DFT results

## Ru5Rh3 (space group Pmm2, orthorhombic)
r2SCAN results
calculated energy gap: 0.0 eV

## bismuth copper oxysulfide (space group P4/nmm, tetragonal)
HSE06 results
calculated energy gap: 1.4 eV
measured: band gap 1.1 eV (tetragonal ZrCuSiAs type, powder, 300 K, UV-Vis diffuse reflectance)

## GdCrRuO6 (space group Cc)
HSE06 results
calculated energy gap: 2.2 eV

## RbW2MoO8 (space group P-3m1)
HSE06 results
calculated energy gap: 2.7 eV

## NaMg2CoH8 (space group P-3m1, trigonal)
r2SCAN results
calculated energy gap: 2.1 eV

## NaLaRhH5 (space group P4/nmm, tetragonal)
HSE06 results
calculated energy gap: 0.7 eV

## TaNb2Se4 (space group C2/m, monoclinic)
HSE06 results
calculated energy gap: 0.0 eV

## potassium cyanide (space group Cc, monoclinic)
HSE06 results
calculated energy gap: 6.8 eV

## CsRb2U2O7 (space group Cmcm)
HSE06 results
calculated energy gap: 3.0 eV

## Mg2ZnP2 (space group P3m1, trigonal)
HSE06 results
calculated energy gap: 1.6 eV

## Ba2ZnGeO (space group P2_1/m, monoclinic)
HSE06 results
calculated energy gap: 0.6 eV

## BiCuTe2 (space group Pnma, orthorhombic)
HSE06 results
calculated energy gap: 0.7 eV